## Cu4GaNi15 [P4/mmm]
PBE results
formation energy: 0.0 eV/atom

## ordered Sn0.25Si0.75 [Pmma], +4.5% uniaxial strain parallel to [010]
PBE results
uniaxial stress, positive in tension: 3.726 GPa

## FeNi [Pm-3m]
SevenNet-l3i5 (machine-learned potential) results
volume: 11 Å³/atom
observed: FeNi (P4/mmm): volume 11.49 Å³/atom (diffraction)

## BaSrZr2O6 [P4/mmm], +0.8% uniaxial strain along [100]
PBEsol results
energy relative to the unstrained cell: 0.805 meV/atom
uniaxial stress, positive in tension: 2.299 GPa

## cesium iodide [Fm-3m], (001) in-plane biaxial strain of +3%, no out-of-plane cell relaxation
PBEsol results
calculated smallest direct gap: 3.773 eV
observed: unstrained CsI (Pm-3m): band gap 6.14 eV (9 K, three-photon spectroscopy)

## Cd3Pd [Pm-3m], -1.5% uniaxial strain parallel to [001]
PBEsol results
lowest optical phonon at the zone centre (negative if imaginary): 91.06 cm⁻¹

## Al5InN5Sb [P3m1], +1% isotropic strain within the (0001) plane
r2SCAN results
energy relative to the unstrained cell: 2.762 meV/atom
mean in-plane stress, positive in tension: 3.140 GPa

## MnFeNi2 [P4/mmm], -3% biaxial strain in the (001) plane, other dimensions held
RPBE results
density of states within about 0.4 eV of the Fermi level: 0.953 states/eV per atom
largest spin moment on one atom: 2.986 μB
energy relative to the unstrained cell: 22.99 meV/atom
mean in-plane stress, positive in tension: -11.12 GPa

## CdTe3Zn2 [P3m1]
r2SCAN results
volume: 31 Å³/atom

## GaMn6Sn [P-6m2], ferromagnetic (0001) planes stacked antiferromagnetically
MS2 results
calculated band gap: 0.0 eV

## CoFe [Cmmm], +2.25% uniaxial strain along [001]
rSCAN results
magnetic moment: 2.3 μB/atom
observed: unstrained CoFe (ordered CsCl type, Pm-3m): saturation moment per atom 2.5 μB (298 K, atomically ordered, approximate value)

## silica [I4/mmm], -1% uniaxial strain parallel to [100]
PBEsol results
calculated smallest direct gap: 5.462 eV
observed: unstrained SiO2 (P42/mnm): optical gap 8.75 eV (single crystal, 290 K, optical absorption threshold)

## ordered In0.5Al0.5N [Cm], +3.6% [010] uniaxial strain, lateral dimensions fixed
LAK results
electron effective mass: 0.21 m_e

## HfTi2TaN4 [P3m1], +5.4% shear strain between [0001] and [1-100]
PET-OMAD-S (machine-learned potential) results
energy relative to the unstrained cell: 10.78 meV/atom
shear stress: 6.243 GPa

## ordered Na0.5K0.5Cl [R-3m], keeping the NaAgCl2 lattice
HSE06@PBE results
calculated band gap: 6.9 eV

## TaW3S8 [P-6m2]
GFN1-xTB (tight binding) results
bulk modulus: 62 GPa